{"formula": "In3Al2As5", "sg": "R3m", "case": "+1.5% uniaxial strain along [0001]", "xc": "vdW-DF3-opt1", "volume [Å³ per atom]": 26.5}
{"formula": "LaPdSi (lanthanum palladium silicide)", "sg": "P6̄m2, no. 187", "case": "+2.4% strain applied along the [11̄00] axis", "xc": "r²SCAN", "volume [Å³ per atom]": 22.7}
{"formula": "Y₄Hf₃ZrAs₄ (yttrium hafnium zirconium arsenide)", "sg": "C2/m, no. 12", "xc": "HSE", "volume [Å³ per atom]": 21.9}
{"formula": "Be3CdTe4", "sg": "Cm", "xc": "GGA-PBEsol", "volume [Å³ per atom]": 24.9}
{"formula": "Be₂Zn₃S₄Te", "sg": "R3m, no. 160", "xc": "r²SCAN", "volume [Å³ per atom]": 19.1}
{"formula": "La-Ag-Cu-Al compound LaAgCuAl₃", "sg": "P6̄m2, no. 187", "xc": "PET-MAD-S 1.6 (machine-learned potential)", "volume [Å³ per atom]": 18.7}
{"formula": "HfPt₂S₃Se₃", "sg": "P3m1, no. 156", "xc": "optB86b-vdW", "volume [Å³ per atom]": 20.8}
{"formula": "Ti5C2N3", "sg": "P-6m2", "xc": "PET-OMat-S (machine-learned potential)", "volume [Å³ per atom]": 10.2}
{"formula": "HfTiN₂ (hafnium titanium nitride)", "sg": "R3̄m, no. 166", "xc": "r²SCAN", "volume [Å³ per atom]": 10.6}
{"formula": "CaLaGa₂Si₂ (calcium lanthanum gallium silicide)", "sg": "P3̄m1, no. 164", "xc": "GGA-PBEsol", "volume [Å³ per atom]": 21.4}
{"formula": "MgZn4S5", "sg": "I-4", "xc": "r²SCAN", "volume [Å³ per atom]": 20.2}
{"formula": "Sn-Bi compound SnBi₃", "sg": "Pmm2, no. 25", "xc": "GGA-PBEsol", "volume [Å³ per atom]": 31.7}
{"formula": "tetragonal rutile SnO₂", "xc": "HSE", "volume [Å³ per atom]": 12.1, "experiment": "volume = 11.91 Å³/atom (diffraction)"}
{"formula": "HfIr", "sg": "P4/mmm", "xc": "vdW-DF3-opt1", "volume [Å³ per atom]": 17.0}
{"formula": "GaAlB₂AsP₃", "sg": "Pm, no. 6", "xc": "r²SCAN", "volume [Å³ per atom]": 16.5}
{"formula": "Cu₄Sn₂Se₃STe₂", "sg": "P1, no. 1", "xc": "LDA", "volume [Å³ per atom]": 23.3}
{"formula": "Y-Ru-Ni compound Y₃Ru₂Ni", "sg": "P4/mmm, no. 123", "xc": "HSE", "volume [Å³ per atom]": 19.3}
{"formula": "Cs₂SnH₆ (cesium tin hydride)", "sg": "P3̄m1, no. 164", "xc": "MACE-MPA-0 (machine-learned potential)", "volume [Å³ per atom]": 19.7}
{"formula": "Sc6O", "sg": "P-31m", "case": "-4.5% uniaxial strain along [0001]", "xc": "optB88-vdW", "volume [Å³ per atom]": 20.0}
{"formula": "Pd₃Te₂ (palladium telluride)", "sg": "R32, no. 155", "xc": "GGA-PBEsol", "volume [Å³ per atom]": 20.8}
{"formula": "MgYPtGe₂ (magnesium yttrium platinum germanide)", "sg": "I4̄m2, no. 119", "xc": "OFR2", "volume [Å³ per atom]": 18.3}
{"formula": "BaSnZnSb₂ (barium tin zinc antimonide)", "sg": "Cmc2₁, no. 36", "xc": "r²SCAN", "volume [Å³ per atom]": 31.8}
{"formula": "PtCu3", "sg": "Pmmm", "xc": "r²SCAN", "volume [Å³ per atom]": 12.6}
{"formula": "Ba₂AgSb (barium silver antimonide)", "sg": "R3m, no. 160", "xc": "r²SCAN", "volume [Å³ per atom]": 44.6}